InTh2 [I4/mcm] / optB88-vdW / volume per atom 30.7 A^3/atom
palladium [Fm-3m], +1% equibiaxial strain in (001) / MEAM (force field) / volume per atom 14.8 A^3/atom; vs measured: unstrained Pd (Fm-3m): volume = 14.71 Å³/atom (diffraction)
Ti2SrSnO6 [Amm2] / PBE / volume per atom 12.8 A^3/atom
K2LiOs2O6 [R-3], -0.8% uniaxial strain along [0001] / SevenNet-l3i5 (machine-learned potential) / volume per atom 14.1 A^3/atom
Na3V6N11 [P4bm] / PET-MAD-S 1.6 (machine-learned potential) / volume per atom 14.2 A^3/atom
rock-salt barium selenide, +0.8% equibiaxial strain in (001) / PBE / volume per atom 37.6 A^3/atom; vs measured: unstrained BaSe (Fm-3m): volume = 35.94 Å³/atom (diffraction)
SnTiPb2O6 [P4/mmm], P4/mmm atomic arrangement with 67% mixed pairs / optB88-vdW / volume per atom 13.4 A^3/atom
Co9MoTa2 [R3m] / PBEsol / volume per atom 11.4 A^3/atom
ZnInGaTe4 [C2], +1.5% biaxial strain in the (001) plane / r²SCAN / volume per atom 33.2 A^3/atom
Hf2CaSrO6 [P4/mmm] / LDA+U / volume per atom 13.3 A^3/atom
Zn2CdO3 [Imm2], +3% equibiaxial strain in (001) / PET-MAD-S 1.6 (machine-learned potential) / volume per atom 13.1 A^3/atom
strontium lanthanum gallate [I4mm], uniaxial strain ε = -1% along [110] / PBEsol / volume per atom 13.1 A^3/atom
Cu [Fm-3m] / PBE / volume per atom 12.0 A^3/atom; vs measured: volume = 11.49 Å³/atom (180 K, diffraction)
CdI2-type rhodium ditelluride, +1.2% equibiaxial strain in (0001) / PBEsol / volume per atom 23.6 A^3/atom; vs measured: unstrained RhTe2 (Pa-3): volume = 22.27 Å³/atom (diffraction)
Hf2Ge [I4/mcm], -2% equibiaxial strain in (001) / PBE / volume per atom 19.0 A^3/atom
Zn5Mg3S7Se [P3m1], +2% equibiaxial strain in (11-20) / PET-OMat-S (machine-learned potential) / volume per atom 22.2 A^3/atom